Compound	Symmetry	System	Method	Remark	Result	experimental value
monoclinic EuGa	C2/m	-	HISS	-	calculated bandgap energy 0.00 eV	-
HgZnS2	Pna21	(010) surface, 11.9 Å film	HSE06	-	electron affinity (EA) 4.16 eV	-
orthorhombic Co3Mo	Pmmn	-	r2SCAN	-	net spin moment 0.50 μB/atom	-
tetragonal Al4ScTi2	I4/mmm	W_{Ti} center, 1 of 8 replaced	r2SCAN+SOC	-	DOS near E_F (about ±0.4 eV) 0.723 states/eV per atom	-
Zr2TiPd3GeSi2	Imm2	-	PBEsol	-	V/N 17.9 Å³ per atom	-
RbLaSiC4N8	I-4	neutral N vacancy (3-fold site), 30-atom cell	PBEsol	-	calculated largest energy gap near the Fermi level 2.813 eV; calculated HOMO-LUMO energy gap ΔE_HL 0.496 eV	-
monoclinic S5Se5Ta2W3	Cm	S_{Se}^× center (site 1 of 5), 30 atoms per supercell, pure elements as reference	r2SCAN+D3(BJ)	-	ΔE_f -0.54 eV	-
monoclinic Nb2Se6Ti	C2/m	ultrathin sheet, 1 layer thick	r2SCAN+rVV10	-	work function 5.16 eV	-
monoclinic CNSc4Se2	P2/m	vanadium substitutional on Sc (next to 2 C and 1 N), 1 of 16 replaced	HSE06	-	DOS near E_F (about ±0.4 eV) 0.209 states/eV per atom; spin polarization near E_F -10.86 %; net spin magnetization integrated over the cell 2.054 Bohr magnetons; maximum atom-resolved spin moment 2.144 Bohr magnetons	-
(100) tetragonal Ga3NP2 surface	I-4m2	5.5-Å-thick slab	r2SCAN	-	E_surf 1.01 J m-2	-
(001) orthorhombic CoGeZr surface	Pnma	14.3-Å-thick slab	r2SCAN	-	average nearest-neighbour interatomic distance 2.483 Å; separation of the film's two opposite outermost atomic planes 13.01 Å; minimum interatomic distance 2.302 Å	-
monoclinic Ag2O6PV	C2/m	-	PBEsol	-	a 12.57 Å; b 6.242 Å; lattice parameter c 6.235 Å	a = 12.431, b = 6.298, c = 6.3 Å (single crystal, single-crystal X-ray diffraction, on the paper's own axes)
tetragonal CaHf3Pd12	P4/mmm	v_{Hf}^× center (site 2 of 2), 32 atoms per supercell, pure elements as reference	r2SCAN	-	ΔE_f 5.22 eV	-
CaRuO3	Pnma	(001) surface, 5.3 Å film	PBEsol	doubtful: the result may have an error that comes from the set-up or the analysis	maximum atom-resolved spin moment 0.826 Bohr magnetons	-
MnCuGa	P-62m	(10-10) surface, 8.1 Å film	HSE06	doubtful: it includes the strain energy of another functional's geometry	E_surf 1.11 J m-2	-
trigonal GeSe3Sn	P-31m	ultrathin sheet, 2 layers thick	HSE06	-	work function 5.27 eV	-
Na2Li2SrP2	R-3m	(11-20) surface, 11.1 Å film	HSE06	-	average nearest-neighbour interatomic distance 2.685 Å; separation of the film's two opposite outermost atomic planes 9.453 Å; minimum interatomic distance 2.393 Å	-
HfPdSn	P63mc	neutral Sn-on-Hf antisite, 36-atom cell	r2SCAN+SOC	-	DOS near E_F (about ±0.4 eV) 0.262 states/eV per atom	-
hexagonal InPd2Ti	P63/mmc	-	r2SCAN	-	V/N 17.3 Å³ per atom	-
(110) cubic CoH6KRb2 surface	Fm-3m	8.8-Å-thick slab	r2SCAN	-	electron affinity (EA) 1.45 eV	-
(100) orthorhombic CeSe3Yb surface	Cmcm	8.0-Å-thick slab	PBEsol	doubtful: the gap is so narrow that the bands may be crossed or inverted	calculated direct band gap 0.077 eV	-
Ca2Ir4ZnGe3	C222	Ga substituting for Ge (5-fold site), 1 in 9	BEEF-vdW	-	DOS near E_F (about ±0.4 eV) 0.364 states/eV per atom	-
CuGaTe2	P3m1	As substituting for Te (next to 3 Cu and 1 Ga), 1 in 18	r2SCAN	-	a 4.233 Å; lattice parameter c 6.998 Å; average distance from the dopant site to its 4 nearest neighbors 2.344 Å; relative change in volume per atom -1.548 %	-
(110) monoclinic NiO4W surface	P2/c	10.6-Å-thick slab	SCAN+rVV10	not the ground state	ionization energy 7.79 eV	-